First-principles data

HSEsol gives IrPd₂Mo (Cmcm, orthorhombic) a volume of 14 Å³/atom.
BEEF-vdW predicts that CsAuZnTeSe (C2/m) has a volume of 35 Å³/atom.
PET-OMAD-S (machine-learned potential) predicts that Sn₂Cd₂AsP₂Sb (C2, monoclinic) has a volume of 28 Å³/atom.
PET-MAD-S 1.6 (machine-learned potential) predicts that AlIn₂P₂As (P3m1, trigonal) has a volume of 25 Å³/atom.
DFT-r2SCAN gives MgScCuAg3 (R3m) a volume of 18 Å³/atom.
SevenNet-l3i5 (machine-learned potential) gives Rb₃KCl₄F₄ (Amm2, orthorhombic) a volume of 26 Å³/atom.
DFT-PBEsol gives InGa3N4 (P-4m2) (+1.5% uniaxial strain along [100]) a volume of 12 Å³/atom.
DFT-HSE06 predicts that CdO (Fm-3m) (-1.6% uniaxial strain along [001]) has a volume of 13 Å³/atom. In the lab, unstrained CdO (Fm-3m) shows a volume of 12.95 Å³/atom (diffraction).
Hartree-Fock gives cesium nitrite (CsNO₂) (Imm2, orthorhombic) a volume of 28 Å³/atom.
HSE06+D3(BJ) predicts that ReNb₂ZrS₈ (P3m1, trigonal) has a volume of 19 Å³/atom.
DFT-r2SCAN gives Sb₃AlN₃P (P3m1, trigonal) a volume of 21 Å³/atom.
PET-OMat-S (machine-learned potential) gives PtLaSb (F4̄3m, cubic) a volume of 27 Å³/atom.
DFT-PBEsol predicts that LaZnPO (R-3m) (-3% uniaxial strain along [11-20]) has a volume of 18 Å³/atom.
DFT-r2SCAN predicts that Sc₄AsP₂Te (Cmmm, orthorhombic) has a volume of 21 Å³/atom.
DFT (LDA) predicts that K2ZrO3 (Cmmm) has a volume of 15 Å³/atom. In the lab, K2ZrO3 (Pnma) shows a volume of 18.20 Å³/atom (diffraction).
DFT (LDA) predicts that Ba₂GeSe₄ (P2₁/m, monoclinic) has a volume of 29 Å³/atom. When it is measured, the volume is 30.72 Å³/atom (diffraction).
DFT-HSE06 gives CuSnBiTe (R3m) a volume of 32 Å³/atom.
DFT-PBEsol predicts that Zn₃FeTa₂ (R3̄m, rhombohedral) (remark: not the ground state) has a volume of 14 Å³/atom.
HISS gives InRe (P6/mmm, hexagonal) a volume of 20 Å³/atom.
PET-OMAD-S (machine-learned potential) predicts that Ag₅Zn (P4/mmm, tetragonal) has a volume of 16 Å³/atom.
DFT-PBEsol predicts that Al₄SbPBi₂ (I4̄, tetragonal) has a volume of 28 Å³/atom.
PET-MAD-S 1.6+D3(BJ) (machine-learned potential) gives MgCdZn2Te4 (P-42m) a volume of 31 Å³/atom.
DFT-PBEsol gives Zn₂HgCdTe₄ (P4̄2m, tetragonal) a volume of 31 Å³/atom.
PET-OMat-S (machine-learned potential) predicts that CoLiBr₄ (I4̄, tetragonal) has a volume of 34 Å³/atom.